{"compound": "Y4TiP5", "space_group": "I4/m", "method": "OFR2", "mean atomic volume [A^3/atom]": 21}
{"compound": "Hf2Ti2MoIr3", "space_group": "I-4m2", "system": "(001) in-plane biaxial strain of +1%", "method": "GGA-PBEsol", "mean atomic volume [A^3/atom]": 16}
{"compound": "Fe2In3", "space_group": "P-3m1", "system": "+2% biaxial strain in the (0001) plane", "method": "HSE", "mean atomic volume [A^3/atom]": 20}
{"compound": "double perovskite La2FeCoO6", "space_group": "R-3", "method": "GGA-PBEsol", "mean atomic volume [A^3/atom]": 11}
{"compound": "Sn2C13Si", "space_group": "P3m1", "method": "PET-OMat-S (machine-learned potential)", "mean atomic volume [A^3/atom]": 9}
{"compound": "Fe3CoN4", "space_group": "P-43m", "system": "+1% biaxial strain in the (001) plane", "method": "PET-OMat-S (machine-learned potential)", "mean atomic volume [A^3/atom]": 10}
{"compound": "HfAgCuAl", "space_group": "F-43m", "method": "LDA", "mean atomic volume [A^3/atom]": 16}
{"compound": "Nb5Te2", "space_group": "I4/mmm", "system": "(001) in-plane biaxial strain of +2%", "method": "r²SCAN+D3(BJ)", "mean atomic volume [A^3/atom]": 21}
{"compound": "rocksalt GeS", "experimental value": "GeS (Pnma): volume 20.54 Å³/atom (diffraction)", "method": "LDA", "mean atomic volume [A^3/atom]": 19}
{"compound": "In2Al5As6Sb", "space_group": "R3m", "method": "GGA-PBEsol", "mean atomic volume [A^3/atom]": 25}
{"compound": "SrAuAs", "space_group": "P-6m2", "system": "at 1.5 GPa", "method": "r²SCAN", "mean atomic volume [A^3/atom]": 24}
{"compound": "MgAg2ZrSe4", "space_group": "I-4", "method": "HSE", "mean atomic volume [A^3/atom]": 28}